Task: estimate the PBE+D3(BJ) result for monoclinic ZrPt<sub>3</sub>Se<sub>8</sub> (space group P2/m) (biaxially strained by +0.8% in the (001) plane).
Answer: cell length a 6.422 Å, unit-cell edge length b 3.782 Å, length of lattice vector c 10.61 Å, crystallographic density D<sub>x</sub> 8.434 g/cm^3, average nearest-neighbor distance 2.555 Å and d<sub>min</sub>(Zr–first shell) 2.691 Å

Q: What does PBEsol give for GeSiS4 (space group I-4)?
A: The cell length a is 5.543 Å, the length of lattice vector c is 8.796 Å, the crystallographic density D<sub>x</sub> is 2.813 g/cm^3 and the average nearest-neighbor distance is 2.151 Å.

Q: What does PBE give for ferroselite (FeSe<sub>2</sub>) (biaxially strained by +2% in the (010) plane)?
A: The cell length a is 4.905 Å, the unit-cell edge length b is 5.755 Å, the length of lattice vector c is 3.678 Å, the crystallographic density D<sub>x</sub> is 6.840 g/cm^3, the average nearest-neighbor distance is 2.378 Å and the d<sub>min</sub>(Se–first shell) is 2.378 Å.
Experiment gives FeSe2 (Pnnm) a = 4.801, b = 5.787, c = 3.586 Å (single crystal, on the paper's own axes). Experiment gives unstrained FeSe2 (Pnnm) a density of 7.134 g/cm³ (300 K).

Task: estimate the PBEsol result for Ni2SiO4 (space group Fd-3m) (spins ferromagnetic).
Answer: cell length a 8.021 Å, crystallographic density D<sub>x</sub> 5.391 g/cm^3 and average nearest-neighbor distance 1.775 Å
Experiment gives Ni2SiO4 (spinel, Fd-3m) a density of 5.35 g/cm³ (298 K, X-ray). Experiment gives Ni2SiO4 (γ (spinel), Fd-3m) a = 8.043 Å (296 K, X-ray diffraction).

Q: What does PBE+U give for monoclinic Na<sub>2</sub>Co<sub>2</sub>C<sub>2</sub>O<sub>7</sub> (space group Cc)?
A: The cell length a is 4.989 Å, the unit-cell edge length b is 8.493 Å, the length of lattice vector c is 15.96 Å and the conventional unit cell angle β is 90.40 deg.

Task: estimate the PBE result for tetragonal NaLi<sub>2</sub>F<sub>3</sub> (space group I4/mmm).
Answer: cell length a 3.096 Å, length of lattice vector c 12.76 Å, crystallographic density D<sub>x</sub> 2.550 g/cm^3, average nearest-neighbor distance 2.011 Å, d<sub>min</sub>(Na–first shell) 2.189 Å and longest center-to-vertex distance in the Na coordination polyhedron 2.243 Å

Task: estimate the rVV10 result for monoclinic VSnSe<sub>4</sub> (space group P2/m) (ε_[010] = -1.5%, uniaxial).
Answer: cell length a 5.918 Å, unit-cell edge length b 3.568 Å, length of lattice vector c 6.854 Å, crystallographic density D<sub>x</sub> 5.580 g/cm^3, average nearest-neighbor distance 2.580 Å and d<sub>min</sub>(V–first shell) 2.529 Å

Task: estimate the PBEsol result for tetragonal Zr<sub>4</sub>CAs<sub>4</sub> (space group I4/mmm).
Answer: cell length a 4.639 Å, length of lattice vector c 21.56 Å, crystallographic density D<sub>x</sub> 4.843 g/cm^3, average nearest-neighbor distance 2.505 Å, d<sub>min</sub>(Zr–first shell) 2.320 Å and longest center-to-vertex distance in the Zr coordination polyhedron 2.612 Å

Q: What does PBEsol give for hexagonal K<sub>3</sub>Sb (biaxially strained by +1% in the (0001) plane)?
A: The cell length a is 6.081 Å, the length of lattice vector c is 10.66 Å, the crystallographic density D<sub>x</sub> is 2.326 g/cm^3, the average nearest-neighbor distance is 3.521 Å, the d<sub>min</sub>(Sb–first shell) is 3.511 Å and the longest center-to-vertex distance in the Sb coordination polyhedron is 3.944 Å.
In the lab, unstrained K3Sb (hexagonal, Na3As type, P63/mmc) shows a density of 2.36 g/cm³ (X-ray density). In the lab, unstrained K3Sb (α, P63/mmc) shows a = 6.03, c = 10.69 Å.

Q: What does PBE give for orthorhombic InS (space group Pnnm)?
A: The cell length a is 4.884 Å, the unit-cell edge length b is 10.68 Å, the length of lattice vector c is 3.997 Å, the crystallographic density D<sub>x</sub> is 4.678 g/cm^3, the average nearest-neighbor distance is 2.544 Å and the d<sub>min</sub>(S–first shell) is 2.544 Å.
In the lab, InS (Pnnm) shows a = 4.443, b = 10.642, c = 3.94 Å (diffraction, on the paper's own axes) and a density of 5.18 g/cm³.

Task: estimate the PBE result for monoclinic ordered In<sub>0.5</sub>Al<sub>0.5</sub>Sb (space group Cm) (biaxially strained by +0.5% in the (100) plane).
Answer: cell length a 6.420 Å, unit-cell edge length b 5.774 Å, length of lattice vector c 6.438 Å, crystallographic density D<sub>x</sub> 6.121 g/cm^3, average nearest-neighbor distance 2.858 Å and d<sub>min</sub>(In–first shell) 2.973 Å

Task: estimate the PBEsol result for M'-GdTaO<sub>4</sub> (biaxially strained by +1.5% in the (100) plane).
Answer: cell length a 5.099 Å, unit-cell edge length b 5.558 Å, length of lattice vector c 5.416 Å, crystallographic density D<sub>x</sub> 8.769 g/cm^3, average nearest-neighbor distance 1.990 Å and d<sub>min</sub>(O–first shell) 1.878 Å
In experiments on GdTaO4 (P2/c), a = 5.17 Å (on the paper's own axes).

Q: What does PBEsol give for tetragonal InBi (space group P4/nmm)?
A: The cell length a is 4.884 Å, the length of lattice vector c is 4.910 Å, the crystallographic density D<sub>x</sub> is 9.179 g/cm^3, the average nearest-neighbor distance is 3.113 Å and the shortest distance between bismuth and a neighbouring atom is 3.113 Å.
Experiment gives it a = 5.014, c = 4.784 Å (tetragonal).

Q: What does r2SCAN give for monoclinic AsAl<sub>2</sub>BN<sub>4</sub> (space group Cm) (pressurized to 6 GPa)?
A: The cell length a is 10.89 Å, the unit-cell edge length b is 2.816 Å, the length of lattice vector c is 4.857 Å, the crystallographic density D<sub>x</sub> is 4.381 g/cm^3 and the average nearest-neighbor distance is 1.752 Å.

Q: What does PBEsol give for La2PdCuSb4 (space group P-4m2) (+3% biaxial strain in the (001) plane)?
A: The cell length a is 4.549 Å, the length of lattice vector c is 9.697 Å, the crystallographic density D<sub>x</sub> is 7.737 g/cm^3, the average nearest-neighbor distance is 2.962 Å, the d<sub>min</sub>(Cu–first shell) is 2.685 Å and the longest center-to-vertex distance in the Cu coordination polyhedron is 2.685 Å.

Q: What does PBEsol give for L10 NiFe (pressurized to 10 GPa)?
A: The cell length a is 2.429 Å, the length of lattice vector c is 3.495 Å, the crystallographic density D<sub>x</sub> is 9.227 g/cm^3, the average nearest-neighbor distance is 2.429 Å, the d<sub>min</sub>(Ni–first shell) is 2.429 Å and the longest center-to-vertex distance in the Ni coordination polyhedron is 2.450 Å.
When NiFe (tetrataenite, P4/mmm) at ambient pressure is measured, the density is 8.28 g/cm³. When NiFe (tetrataenite, tetraauricupride type, P4/mmm) at ambient pressure is measured, a = 2.533, c = 3.582 Å (primitive tetragonal cell, Z=1).

Task: estimate the PBEsol result for tetragonal ordered W<sub>0.75</sub>Mo<sub>0.25</sub>O<sub>3</sub> (space group P4mm) (pressurized to 12 GPa).
Answer: cell length a 7.375 Å, length of lattice vector c 3.841 Å, crystallographic density D<sub>x</sub> 6.673 g/cm^3, longest center-to-vertex distance in the Mo coordination polyhedron 1.860 Å and relative change in volume ΔV/V<sub>0</sub> -6.076 %

Task: estimate the PBEsol result for tetragonal In<sub>2</sub>GaP<sub>3</sub> (space group I-4m2).
Answer: cell length a 4.046 Å, length of lattice vector c 17.26 Å, crystallographic density D<sub>x</sub> 4.612 g/cm^3 and average nearest-neighbor distance 2.460 Å

Q: What does PBEsol give for monoclinic SbGa<sub>2</sub>BN<sub>4</sub> (space group Cm) (pressurized to 5 GPa)?
A: The cell length a is 11.30 Å, the unit-cell edge length b is 2.966 Å, the length of lattice vector c is 5.468 Å, the crystallographic density D<sub>x</sub> is 6.425 g/cm^3 and the average nearest-neighbor distance is 1.781 Å.

Task: estimate the PBEsol result for rhombohedral ordered InTe<sub>0.5</sub>S<sub>0.5</sub> (space group R-3m) (pressurized to 1 GPa).
Answer: cell length a 4.148 Å, length of lattice vector c 19.91 Å, crystallographic density D<sub>x</sub> 6.539 g/cm^3, average nearest-neighbor distance 2.865 Å, d<sub>min</sub>(In–first shell) 2.814 Å and longest center-to-vertex distance in the In coordination polyhedron 3.020 Å

Q: What does PBEsol give for monoclinic Ni<sub>4</sub>Hg<sub>3</sub>Si<sub>3</sub> (space group Pm) (remark: doubtful)?
A: The cell length a is 5.581 Å.

Q: What does PBEsol give for Mo9PtNiCu (space group P4mm)?
A: The cell length a is 3.872 Å, the length of lattice vector c is 11.59 Å, the crystallographic density D<sub>x</sub> is 11.29 g/cm^3 and the average nearest-neighbor distance is 2.709 Å.

Q: What does PBE give for rock-salt YS (space group Fm-3m)?
A: The cell length a is 5.528 Å, the crystallographic density D<sub>x</sub> is 4.758 g/cm^3 and the average nearest-neighbor distance is 2.764 Å.
When YS (Fm-3m) is measured, a = 5.487 Å (diffraction) and the density is 4.95 g/cm³.

Task: estimate the PBE+U result for orthorhombic CsVTeO<sub>6</sub> (space group Imma).
Answer: cell length a 7.124 Å, unit-cell edge length b 7.275 Å and length of lattice vector c 10.18 Å

Task: estimate the PBEsol result for tetragonal CsY<sub>2</sub>CAs (space group P4mm).
Answer: cell length a 4.753 Å, length of lattice vector c 7.438 Å, crystallographic density D<sub>x</sub> 3.929 g/cm^3 and average nearest-neighbor distance 2.708 Å

Q: What does PBEsol give for monoclinic Cs<sub>2</sub>O<sub>6</sub>IBr (space group Cm)?
A: The cell length a is 6.542 Å, the unit-cell edge length b is 6.456 Å, the length of lattice vector c is 9.282 Å, the crystallographic density D<sub>x</sub> is 4.819 g/cm^3, the average nearest-neighbor distance is 2.036 Å and the conventional unit cell angle β is 91.11 deg.

Q: What does PBEsol give for tetragonal SnP?
A: The cell length a is 3.819 Å, the length of lattice vector c is 5.910 Å, the crystallographic density D<sub>x</sub> is 5.766 g/cm^3, the average nearest-neighbor distance is 2.612 Å and the shortest distance between tin and a neighbouring atom is 2.612 Å.
In the lab, it shows a = 3.831, c = 5.963 Å (GeP type, tetragonal, high-pressure phase quenched to ambient, powder X-ray diffraction) and a density of 5.68 g/cm³ (GeP type, tetragonal, high-pressure phase quenched to ambient, powder X-ray diffraction).

Q: What does r2SCAN give for Cu5NiSn2 (space group Amm2) (-1% biaxial strain in the (010) plane)?
A: The cell length a is 4.233 Å, the unit-cell edge length b is 5.467 Å, the length of lattice vector c is 9.475 Å, the crystallographic density D<sub>x</sub> is 9.295 g/cm^3, the average nearest-neighbor distance is 2.577 Å and the d<sub>min</sub>(Cu–first shell) is 2.532 Å.

Task: estimate the LDA result for rhombohedral NbTi<sub>3</sub>C<sub>4</sub> (space group R-3m).
Answer: cell length a 3.052 Å, length of lattice vector c 29.79 Å, crystallographic density D<sub>x</sub> 5.898 g/cm^3, average nearest-neighbor distance 2.148 Å, d<sub>min</sub>(Ti–first shell) 2.137 Å and longest center-to-vertex distance in the Ti coordination polyhedron 2.155 Å

Task: estimate the PBE result for trigonal ordered Mg<sub>0.5</sub>Cd<sub>0.5</sub>Se (space group P3m1) (biaxially strained by +0.75% in the (11-20) plane).
Answer: cell length a 4.331 Å, length of lattice vector c 7.054 Å, crystallographic density D<sub>x</sub> 4.302 g/cm^3, average nearest-neighbor distance 2.627 Å, d<sub>min</sub>(Cd–first shell) 2.668 Å and longest center-to-vertex distance in the Cd coordination polyhedron 2.685 Å

Q: What does PBE give for NbMn<sub>2</sub> Laves phase (in the ferromagnetic phase)?
A: The cell length a is 4.810 Å, the length of lattice vector c is 7.886 Å, the crystallographic density D<sub>x</sub> is 8.525 g/cm^3 and the average nearest-neighbor distance is 2.510 Å.
Experimentally, NbMn2 (C14, P63/mmc) has a = 4.87, c = 7.97 Å.

Task: estimate the rVV10 result for W3ReTe8 (space group P-6m2) (at 4.5 GPa).
Answer: cell length a 3.539 Å, length of lattice vector c 27.06 Å, crystallographic density D<sub>x</sub> 9.950 g/cm^3, average nearest-neighbor distance 2.737 Å and mean distance between the tellurium site and the 3 closest atoms 2.737 Å